{"formula": "trigonal Sr₃CoTi₂O₉", "sg": "P3̄m1, no. 164", "xc": "r2SCAN+U", "me* (∥ ab) [m0]": 3.6, "electron effective mass along the c axis [m0]": 4.0}
{"formula": "tetragonal BaAg₆Sn₂", "sg": "P4/mmm, no. 123", "xc": "DFT-r2SCAN", "compression modulus [GPa]": 64}
{"formula": "DyVO4", "sg": "I41/a", "xc": "DFT-r2SCAN", "remark": "4f levels left out", "dE_g/dP [meV/GPa]": 4.9, "calculated volumetric deformation potential of the energy gap [eV]": -0.79, "calculated direct-gap volume deformation potential aV [eV]": -0.79, "K [GPa]": 161, "observed": "bulk modulus = 153 GPa (powder, high-pressure XRD in boron nitride)"}
{"formula": "monoclinic Y₄SiTeS₂", "sg": "P2/m, no. 10", "xc": "DFT-HSE06", "calculated bandgap energy [eV]": 0.00}
{"formula": "monoclinic SrAs₂", "sg": "P2₁/c, no. 14", "xc": "r2SCAN+rVV10 shifted to the HSE06 gap", "calculated absorption onset energy minus bandgap [eV]": 0.38, "threshold energy for direct absorption of 10 per micrometer [eV]": 1.82, "α_dir(589 nm) [per μm]": 15, "photovoltaic efficiency limit of a 0.5 μm film from direct optical transitions [%]": 21.8}
{"formula": "CsUTaO6", "sg": "Imma", "xc": "DFT-r2SCAN", "electron effective mass [m0]": 29.00}
{"formula": "tetragonal Ti₃NbPd₁₂", "sg": "P4/mmm, no. 123", "xc": "DFT-r2SCAN", "Nb-site Vzz [×10²¹ V/m²]": 1.17, "Nb quadrupolar asymmetry parameter ηQ": 0.00, "magnitude of CQ(Nb) [MHz]": 9.02, "highest Nb NQR frequency [MHz]": 1.50}
{"formula": "monoclinic BaPt₂SnAs", "sg": "P2₁/m, no. 11", "xc": "DFT-r2SCAN", "DOS at EF with SOC [per eV per atom]": 0.37}
{"formula": "tetragonal La₂ZnSn", "sg": "P4/mmm, no. 123", "xc": "DFT-r2SCAN", "DOS at EF with SOC [per eV per atom]": 0.60}
{"formula": "tetragonal NdMnO₄", "sg": "I4₁/amd, no. 141", "xc": "r2SCAN+U shifted to the HSE06 gap", "remark": "4f levels left out", "threshold energy for direct absorption of 1 per micrometer [eV]": 3.34, "calculated absorption onset energy minus bandgap [eV]": 0.14, "threshold energy for direct absorption of 10 per micrometer [eV]": 3.37, "α_dir(589 nm) [per μm]": 0.00, "photovoltaic efficiency limit of a 0.5 μm film from direct optical transitions [%]": 1.9}
{"formula": "RhSn2", "sg": "I4/mcm", "xc": "DFT-r2SCAN", "Rh 4d partial density of states at the Fermi level per eV per Rh atom": 0.50, "Sn 5s partial density of states at the Fermi level per eV per Sn atom": 0.065, "Sn 5p partial density of states at the Fermi level per eV per Sn atom": 0.24}
{"formula": "tetragonal Sc₃Ir₅B₂", "sg": "P4/mbm, no. 127", "xc": "DFT-r2SCAN", "ωp [eV]": 1.85, "RMS Fermi velocity [×10⁵ m/s]": 3.66, "resistivity–mean free path product (ρλ) [×10⁻¹⁶ Ω m²]": 59.1, "minimum plasma energy ħω_p [eV]": 1.70, "Drude plasma energy (maximum over directions) [eV]": 2.13, "ρ × λ (best axis) [×10⁻¹⁶ Ω m²]": 36.1}
{"formula": "ZnCrN2", "sg": "Pna21", "xc": "DFT-r2SCAN", "volume dependence of the magnetic moment, ∂ln m/∂ln V": 0.49, "K [GPa]": 182}
{"formula": "hexagonal Ti₃V₂Ga₃", "sg": "P6₃/mcm, no. 193", "xc": "DFT-r2SCAN", "mean atomic volume [Å³/atom]": 15.5}
{"formula": "cubic Tb₄PdGa₁₂", "sg": "Im3̄m, no. 229", "xc": "DFT-r2SCAN", "real part of the dielectric function at 633 nm": -3.8, "absorptive part ε2 of the complex permittivity for 633 nm light": 28}
{"formula": "Ba2Au3Sn", "sg": "Pmm2", "xc": "DFT-r2SCAN", "resistivity–mean free path product along the worst axis [×10⁻¹⁶ Ω m²]": 38.8}
{"formula": "monoclinic CsRbMnCl₄", "sg": "P2₁/m, no. 11", "xc": "r2SCAN+U+rVV10", "mean atoms-in-molecules (AIM) charge on Cs [e]": 0.88, "mean atoms-in-molecules (AIM) charge on Rb [e]": 0.86, "mean atoms-in-molecules (AIM) charge on Mn [e]": 1.37, "mean atoms-in-molecules (AIM) charge on Cl [e]": -0.78}
{"formula": "C13H14ClN3O3Pt", "sg": "P-1", "xc": "r2SCAN+rVV10", "closest N–Pt contact distance [Å]": 1.94, "closest H–Cl contact distance [Å]": 2.29}
{"formula": "orthorhombic SrCo₂Fe(PO₄)₃", "sg": "Imma, no. 74", "xc": "r2SCAN+U", "mean Bader basin volume V_Bader of Sr [Å3]": 18.0, "mean Bader basin volume V_Bader of Co [Å3]": 9.2, "mean Bader basin volume V_Bader of Fe [Å3]": 7.5, "mean Bader basin volume V_Bader of P [Å3]": 2.8, "mean Bader basin volume V_Bader of O [Å3]": 14.3}
{"formula": "monoclinic Y₃Rh₇As₄", "sg": "C2/m, no. 12", "xc": "DFT-r2SCAN", "R at λ = 450 nm [%]": 47, "R at λ = 550 nm [%]": 51, "R at λ = 633 nm [%]": 54, "R at λ = 650 nm [%]": 54}
{"formula": "monoclinic BaCeAlS₄", "sg": "P2₁/m, no. 11", "xc": "r2SCAN+rVV10", "E above hull [meV atom⁻¹]": 11, "atomisation energy per atom [eV/atom]": 5.32, "density ρ [g/cc]": 4.05}
{"formula": "tetragonal ZrNbCu₂Si₄", "sg": "P4mm, no. 99", "xc": "DFT-r2SCAN", "R at λ = 450 nm [%]": 50, "R at λ = 550 nm [%]": 51, "R at λ = 633 nm [%]": 59, "R at λ = 650 nm [%]": 58}
{"formula": "monoclinic Cu₃Mo₂O₁₀", "sg": "P2₁/c, no. 14", "xc": "DFT-r2SCAN", "hole effective mass at 3° from the c* axis [m0]": 1.3, "hole effective mass at 3° from the a axis [m0]": 6.2, "mh* along b [m0]": 9.8}
{"formula": "orthorhombic W₁₃Mo₃", "sg": "Amm2, no. 38", "xc": "DFT-r2SCAN", "absorption cross section per particle volume (C_abs/V) for a small sphere immersed in water, 400 to 700 nm [μm²/μm³]": 10, "absorption cross section per particle volume (C_abs/V) for a small sphere immersed in water, 700 to 1350 nm [μm²/μm³]": 5.5}